First-principles data

RPBE gives hauerite (MnS₂) (Pa3̄, #205) a spin moment of Mn of 4.15 μB. In experiments on MnS2 (Pa-3), the ordered moment is 5 μB (for Mn, 4.2 K).

PBE gives cubic Cs₂KMnF₆ a spin moment of Mn of 3.17 μB.

HSE06 gives FeSi-type MnSi a spin moment of Mn of 3.44 μB. In experiments on it, the ordered moment is 0.4 μB (for Mn, roughly, in the limit of 0 K).

LAK predicts that MnSiO₃ (P2₁/c, #14) has a spin moment of Mn of 4.23 μB.

MS2 predicts that hexagonal HoMnO₃ (P6₃cm, #185) (remark: 4f moments left out) has a spin moment of Mn of 3.08 μB. In the lab, HoMnO3 (P63cm) shows an ordered moment of 3.5 μB (hexagonal YMnO3 type, for Mn, neutron diffraction).

SCAN gives BaMn₂P₂ (I4/mmm, #139) a spin moment of Mn of 3.66 μB. When BaMn2P2 (I4/mmm) is measured, the ordered moment is 4.2 μB (ThCr2Si2-type tetragonal, powder, for Mn, neutron diffraction).

B3LYP predicts that Mn3Ta2O8 (I41/a) has a spin moment of Mn of 4.26 μB.

PBE+U predicts that tetragonal Mn2Sb (P4/nmm) has a spin moment of Mn of 4.62 μB. Experiment gives it an ordered moment of 2.1 μB (for Mn, site I, neutron diffraction).

r²SCAN+rVV10 predicts that La₄Cu₆MnS₁₀ (P1̄, #2) has a spin moment of Mn of 4.32 μB.

r²SCAN+rVV10 predicts that cubic MnV₂O₄ has a spin moment of Mn of 3.86 μB and a spin moment of V of 1.51 μB. Measurements on MnV2O4 (Fd-3m) find an ordered moment of 4.2 μB (for Mn, roughly, at 5 K, by neutron diffraction, on a powder) and an ordered moment of 1.3 μB (for V, roughly, at 5 K, by neutron diffraction, on a powder).

PBEsol gives 2-MnP₄ (P1̄, #2) a spin moment of Mn of 0.00 μB.

LDA gives Mn₄Nb₂O₉ (P3̄c1, #165) a spin moment of Mn of 3.66 μB. Experimentally, it has an ordered moment of 5 μB (trigonal, for Mn, 4.2 K).

HSE06+D3 gives Heusler Mn₂VGa a spin moment of Mn of 3.87 μB and a spin moment of V of 2.36 μB. Experimentally, it has an ordered moment of 1.28 μB (for Mn, with roughly 8% anti-site disorder, at 6 K, by neutron diffraction) and an ordered moment of 0.7 μB (for V, with roughly 8% anti-site disorder, at 6 K, by neutron diffraction).

AM05 predicts that L21 Ru₂MnGa has a spin moment of Mn of 2.49 μB.

optB86b-vdW gives spinel MnFe2O4 (Fd-3m) a spin moment of Mn of 2.99 μB and a spin moment of Fe of 3.57 μB. Experimentally, MnFe2O4 (Fd-3m) has an ordered moment of 4.6 μB (spinel, for Mn, 4.2 K, tetrahedral A site, neutron diffraction) and an ordered moment of 4.6 μB (spinel, for Fe, 4.2 K, octahedral B-site average, about 90% Fe, rest Mn, neutron diffraction).

HSEsol gives Ni2In-type MnPtGa a spin moment of Mn of 4.26 μB.

HSE06 predicts that orthorhombic perovskite NaMnF₃ has a spin moment of Mn of 4.26 μB.

HSE06 predicts that CsMnBr₃ (P6₃/mmc, #194) has a spin moment of Mn of 4.55 μB. As measured, it has an ordered moment of 3.3 μB (for Mn, neutron diffraction).

MS2 predicts that LuMnO₃ (P6₃cm, #185) has a spin moment of Mn of 3.08 μB. Experiment gives it an ordered moment of 3.7 μB (hexagonal, for Mn, 4.2 K).

vdW-DF2 gives BaMnF₄ (Cmc2₁, #36) a spin moment of Mn of 4.12 μB. As measured, BaMnF4 (Cmc21) has an ordered moment of 4.8 μB (for Mn, neutron diffraction).

BLYP predicts that MnWO4 (P2/c) has a spin moment of Mn of 4.00 μB. When it is measured, the ordered moment is 4.42 μB (for Mn).

HSE06 gives alpha-Mn₂O₃ (Pbca, #61) a spin moment of Mn of 3.37 μB. Measurements on it find an ordered moment of 4.2 μB (for Mn, 2 K, neutron powder diffraction).

PBEsol predicts that C1b MnNiSb has a spin moment of Mn of 3.53 μB and a spin moment of Ni of 0.32 μB. Experiment gives MnNiSb (F-43m) an ordered moment of 3.85 μB (for Mn, XMCD sum rules) and an ordered moment of 0.19 μB (for Ni, at 15 K, by polarised neutron scattering).

SCAN gives Pb2MnO4 (P-421c) a spin moment of Mn of 2.37 μB.

RPBE predicts that YMnO₃ (P6₃cm, #185) has a spin moment of Mn of 3.11 μB. Measurements on it find an ordered moment of 3.5 μB (hexagonal YMnO3 type, for Mn, neutron diffraction).

vdW-DF-cx predicts that MnGa₄ (Im3̄m, #229) has a spin moment of Mn of 1.07 μB. In experiments on it, the ordered moment is 0.8 μB (for Mn, at 1.5 K, by neutron powder diffraction, on a polycrystal).

LAK predicts that Mn₂ZnAs₂ (P3̄m1, #164) has a spin moment of Mn of 4.22 μB.

PBE0 gives scacchite (MnCl₂) a spin moment of Mn of 4.51 μB.

PBE+D3 gives C14 ScMn2 (P63/mmc) a spin moment of Mn of 1.34 μB.

HSE06+D3 predicts that K₂Mn(SO₄)₂·2H₂O (P1̄, #2) (remark: D3 may have made this false) has a spin moment of Mn of 4.28 μB.

revPBE+D3 predicts that MnPd (Pm3̄m, #221) has a spin moment of Mn of 3.71 μB. When MnPd (P4/mmm) is measured, the ordered moment is 4.4 μB (for Mn, neutron diffraction).

PBE+U gives perovskite RbMnF₃ a spin moment of Mn of 4.28 μB.